DFT results

| Compound | Symmetry | System | Theory | Result | measured |
|---|---|---|---|---|---|
| Bi₂YO₄Cl | No. 123 | - | HSE06 hybrid DFT | computed energy gap 2.40 eV | band gap = 2.5 eV (powder, diffuse reflectance) |
| IrTh | No. 63 | - | DFT (PBE) | atomic volume 23.6 A^3/atom | - |
| NaYTe2 | R-3m | - | r2SCAN meta-GGA | atomic volume 31.8 A^3/atom | - |
| MnBi₂O₆ | No. 149 | - | r²SCAN+U | net magnetization 0.00 μB/atom | - |
| NaLuTiO4 | P-421m | - | r²SCAN+rVV10 | net magnetization 0.00 μB/atom | - |
| W₃TiMgN₆ | No. 162 | - | r2SCAN meta-GGA | density 10.36 g/cc; cohesive energy (E_coh) 6.40 eV atom⁻¹; electronic density of states at the Fermi level N(EF) 0.127 per eV per atom | - |
| NaBiO₃ (sodium bismuthate) | No. 63 | gap: HSE06, wavelength: 589, thickness: 500 | r2SCAN meta-GGA | computed Kane energy at the minimum direct band gap 0.39 eV | - |
| Ce4H(NH2)3N4 | Cm | - | r²SCAN+rVV10 | net magnetization 0.00 μB/atom | - |
| LiBaPt2Al2 | P-3m1 | (0001) surface | r²SCAN+rVV10 | work function 1.79 eV | - |
| Na₄P₄O₈N₄H₄·2H₂O | No. 15 | - | r2SCAN meta-GGA | computed minimum direct band gap 5.35 eV | - |
| Si: silicon with 1 B, 1 P and 1 H added, and 1 Si removed, in charge state +1, structure 27e7d8 | - | - | PBEsol | energy referenced to the starting point -0.77 eV | - |
| orthorhombic perovskite PaNaO₃ | - | - | r²SCAN+rVV10 | atomic volume 14.3 A^3/atom | - |
| Y₅La₄Ba | No. 187 | - | DFT (PBE) | formation energy 0.05 eV atom⁻¹ | - |
| Au₂MgI₄ | No. 88 | - | the study of doping limits (r²SCAN+rVV10, against HSE06's band edges) | n-type doping limit below the conduction band minimum 2.01 eV | - |
| GaAcGe | No. 74 | - | r2SCAN meta-GGA | density 7.93 g/cc; cohesive energy (E_coh) 4.19 eV atom⁻¹; electronic density of states at the Fermi level N(EF) 0.253 per eV per atom | - |
| NiAcGe₂(101) surface | No. 59 | no spin | r2SCAN meta-GGA | γ_surf 1.08 J/m² | - |